DFT results

YRu₂Cu₂C in #123
functional: HSE
enthalpy of formation: -0.14 eV atom⁻¹

Mg₃Sn₃S₂Se₄ in #164
functional: HSE
average DOS within approximately ±0.4 eV of the Fermi level: 0.077 states/eV per atom

InScAl₃N₅ in #160, -1.2% uniaxial strain along [0001]
functional: GGA-PBEsol
theoretical Eg^dir: 1.646 eV

AlNiCu₄ in #123
functional: r²SCAN
average DOS within approximately ±0.2 eV of the Fermi level: 0.411 states/eV per atom
isotropically averaged Drude plasma energy: 6.224 eV
basal-plane Drude plasma energy ħω_p: 6.008 eV
Drude ħω_p (c-axis component): 6.635 eV
ρ0λ averaged over transport directions: 8.663 10⁻¹⁶ Ω m²
resistivity–mean free path product in the basal plane: 8.894 10⁻¹⁶ Ω m²

Rb₂CdHgSb₂ in #187
functional: PET-MAD-S 1.6 (machine-learned potential)
remark: without LO-TO splitting
highest-frequency Γ mode without LO–TO splitting: 161 cm^-1

gamma-TiCu in #129, +2.4% biaxial strain in the (100) plane
functional: GAM
average DOS within approximately ±0.2 eV of the Fermi level: 0.653 states/eV per atom
⟨vF⟩: 3.632 10⁵ m/s
strain energy per atom: 7.288 meV/atom
avg. in-plane stress (+ = tension): 3.371 GPa

trigonal BaSi₂, -0.75% biaxial strain in the (10-10) plane
functional: r²SCAN
unit cell dimension c: 5.338 Å
crystal density: 4.234 g cm⁻³
mean nearest-neighbour (NN) spacing: 2.721 Å
shortest Ba–neighbor distance in the first coordination shell: 3.302 Å
d_max from Ba to its first coordination shell: 3.307 Å
lattice strain perpendicular to the (101̄0) planes: 0.501 %
measured: BaSi2 (high-pressure form, EuGe2 type, P-3m1): density 4.26 g/cm³; unstrained BaSi2 (P-3m1): a = 4.065, c = 5.347 Å (polycrystal, powder XRD)

Cs₂PoBrCl₅ in #107, +3% biaxial strain in the (100) plane, other dimensions held
functional: DFT-LDA
theoretical Eg^dir: 2.985 eV

LiMnO2 in P2/c
functional: HSE
theoretical band gap: 3.47 eV

RbScO₂ in #194, +1% uniaxial strain along [1-100]
functional: HSE
theoretical band gap: 5.07 eV

GePb₂Te₃ in #164, at 6 GPa
functional: r²SCAN
atomic volume: 28.8 Å³ per atom

MgHg₂Zn₂S₅ in #160
functional: r²SCAN
mh* (harmonic average over directions): 0.396 m₀

CaIn₂As₂ in #166
functional: r²SCAN0
theoretical Eg^dir: 1.141 eV

hexagonal HfB₂, +0.75% biaxial strain in the (10-10) plane
functional: OFR2
atomic volume: 10.0 Å³ per atom
measured: unstrained HfB2 (P6/mmm): volume 9.90 Å³/atom (diffraction)

Cd₂Be₂S₃Se in #160, -0.5% uniaxial strain along [1-100]
functional: r²SCAN
mean ε_trans: 0.143 %

Ta₂Ru₃Al in #65
functional: GGA-PBEsol
lowest zone-center optical phonon frequency (negative if imaginary): 89.72 cm^-1
electron-phonon coupling strength λ: 0.883
mean free path of electrons at room temperature: 2.747 nm

Pd6CuAu2Zn3 in Cmmm
functional: GGA-PBEsol
average distance from Cu to its 12 nearest neighbors: 2.784 Å

V₂B in #140
functional: GGA-PBEsol
average DOS within approximately ±0.4 eV of the Fermi level: 0.592 states/eV per atom
polycrystalline shear modulus in the Voigt-Reuss-Hill approximation: 203.9 GPa
polycrystalline Young's modulus (Hill): 484.2 GPa
C11: 516.9 GPa
C12: 99.62 GPa
C13: 157.7 GPa

SrRh2B2N in I4/mmm, at 5 GPa
functional: DFT-LDA
atomic volume: 11.8 Å³ per atom

ordered Rb₁.₂₅Na₀.₇₅S in #6
functional: GGA-PBEsol
enthalpy of formation: -1.02 eV atom⁻¹

MgZn7S4O4 in Cm
functional: r²SCAN+D4
one-third of the trace of the high-frequency dielectric tensor: 4.881
long-wavelength refractive index n∞ averaged over polarisation directions: 2.209

Cs₂Mg₂Au₂SeS₃ in #8
functional: GGA-PBEsol
remark: doubtful
mh* (harmonic average over directions): 0.449 m₀

Nb₂PtAu in #123, on the lattice of Nb2PtNi
functional: r²SCAN-L
remark: doubtful
average DOS within approximately ±0.2 eV of the Fermi level: 0.599 states/eV per atom
⟨vF⟩: 5.001 10⁵ m/s

rock-salt CdS in #225, -1% uniaxial strain along [111]
functional: PBE0
theoretical band gap: 1.48 eV
measured: unstrained CdS (wurtzite, P63mc): band gap 2.45 eV (direct)

TiNiCuZn in #216
functional: r²SCAN-L
theoretical band gap: 0.00 eV

Sr₃SeTe₂ in #164
functional: r²SCAN
average electron effective mass: 0.37 m₀

V2Pd3 in I4/mmm
functional: r²SCAN
lowest zone-center optical phonon frequency (negative if imaginary): 91.27 cm^-1

Y₂ScInN₄ in #65, -2% uniaxial strain along [010]
functional: GGA-PBEsol
remark: without LO-TO splitting
highest-frequency Γ mode without LO–TO splitting: 633 cm^-1

AuGeSb in #198
functional: WC
remark: doubtful
average DOS within approximately ±0.4 eV of the Fermi level: 0.387 states/eV per atom

RhAgCu₄ in #216
functional: optB86b-vdW
average DOS within approximately ±0.2 eV of the Fermi level: 0.430 states/eV per atom

CdBe₂S₂Se in #44
functional: r²SCAN0
theoretical band gap: 3.59 eV

FeNiCu₂ in #119
functional: PBEsol+DMFT
theoretical band gap: 0.00 eV